First-principles data

crystal  space group  system  experiment  functional  remark  result
CuAl2-type NiZr₂  -  under uniaxial strain of -4.5% in the [100] direction  unstrained NiZr2 (I4/mcm): density 7.234 g/cm³ (single crystal, 293 K); unstrained NiZr2 (I4/mcm): a = 6.49, c = 5.252 Å  PBE  -  unit-cell parameter c 5.300 Å; volumetric mass density 7.266 g/cm³; avg. NN distance rNN 2.687 Å; shortest Zr–X distance (X in the first shell) 2.705 Å; d_max from Zr to its first coordination shell 3.516 Å; average lateral strain 2.114 %
NiCoFe  P3m1  -  NiCoFe (alloy, Fm-3m): bulk modulus 177 GPa (from single-crystal sound velocities)  EAM (force field)  -  B0 156 GPa
LaSi₂TaO₈  I4̄m2  -  -  PBE  doubtful  conduction-band effective mass 2.31 m_e
wurtzite GaN  -  under uniaxial strain of -1% in the [0001] direction  unstrained GaN (P63mc): volume 11.52 Å³/atom (diffraction)  Stillinger-Weber (force field)  -  mean atomic volume 11.4 Å^3/atom
Pd₄ZrCaP₄  C2/m  -  -  PBE  -  mean atomic volume 16.3 Å^3/atom
ordered CuSe₀.₅Te₀.₅  P6̄m2  -  -  PBEsol  -  formation enthalpy -0.02 eV atom⁻¹
ordered LiGaS₀.₇₅Se₁.₂₅  P3m1  -  -  PBE+D3(BJ)  -  formation enthalpy -0.61 eV atom⁻¹
1T-TiSe₂  -  -  -  LDA  -  near-Fermi-level density of states (DOS, window half-width ≈ 0.2 eV) 0.320 states/eV per atom; mean carrier speed at the Fermi energy 4.525 10⁵ m/s
antiperovskite AlTi₃C  -  -  -  revPBE  -  mean atomic volume 14.8 Å^3/atom
CdTeMoO₆  P4̄2₁m  -  -  PET-MAD-S 1.6+D3(BJ) (machine-learned potential)  without LO-TO splitting  maximum zone-center phonon frequency (no LO-TO splitting) 937 cm-1
MnNa₄KO₄  Pmn2₁  -  -  PBE+U  -  formation enthalpy -1.66 eV atom⁻¹
ordered CuIn₀.₂₅Ga₀.₇₅O₂  P3̄m1  +3% (0001) biaxial strain  -  SevenNet-l3i5 (machine-learned potential)  -  strain energy per atom 14.31 meV per atom; avg. in-plane stress (+ = tension) 6.046 GPa